Simulation summary

Task: estimate the OFR2 result for MnCo7 (Fm-3m) (+1% biaxial strain in the (110) plane).
Answer: density of states within about 0.2 eV of the Fermi energy 0.992 states/eV per atom, near-EF spin polarization -38.56 % and maximum site-projected spin moment 2.910 μ_B

Q: What does HSE06 give for Au2HgSnSSe3 (Cm) (remark: doubtful: it includes the strain energy of another functional's geometry)?
A: The ΔEf is -0.17 eV atom⁻¹.

Task: estimate the HSE06 result for Zn2PbCs2S4 (C2/m).
Answer: atomic volume 28.2 Å^3/atom

Q: What does HSE06 give for zinc gallium selenide (Fd-3m) (uniaxial [110] strain of -4.5%, laterally clamped)?
A: The computed minimum vertical band gap is 1.418 eV, the strain energy is 19.87 meV per atom and the axial stress under uniaxial loading (tensile positive) is -6.511 GPa.
In the lab, unstrained ZnGa2Se4 (defective stannite, I-42m) shows a band gap of 2.44 eV (single crystal, 0 K, temperature-dependent optical absorption).

Task: estimate the GGA-PBEsol result for Pt2UGe2 (I4/mmm).
Answer: net magnetization 0.00 μB/atom

Task: estimate the WC result for rutile tin dioxide.
Answer: computed electronic band gap 0.28 eV
Experiment gives it a band gap of 3.5 eV (n-type electrode).

Q: What does GGA-PBEsol give for AuZrSc4 (P4/mmm)?
A: The ΔEf is -0.24 eV atom⁻¹.

Task: estimate the r²SCAN result for MnYC2 (Cmcm) (up-up-down-down spin configuration).
Answer: net magnetization 0.00 μB/atom

Q: What does MS2 give for Pb2Zn2SSe2Te (Amm2) (remark: doubtful: it includes the strain energy of another functional's geometry)?
A: The ΔEf is -0.34 eV atom⁻¹.

Q: What does HSE06+D3 give for C4F6 (R-3m) (under 6 GPa pressure) (remark: doubtful)?
A: The hole effective mass mh* harmonically averaged over directions is 4.462 m0.

Task: estimate the mTASK result for RhSnTe (P21/c).
Answer: energy at which optical absorption first reaches 10 per micrometre 1.113 eV, 589 nm reflectivity 46.77 %, RI at 589 nm 4.476, extinction coefficient at 589 nm 1.910, RI at 193 nm 1.470 and extinction coefficient at 193 nm 2.317

Task: estimate the HSE06 result for PbMg2Cl6 (P-31m) ((0001) plane strained biaxially by -1.5%).
Answer: lattice strain Δd/d0 of the (0001) planes 1.788 %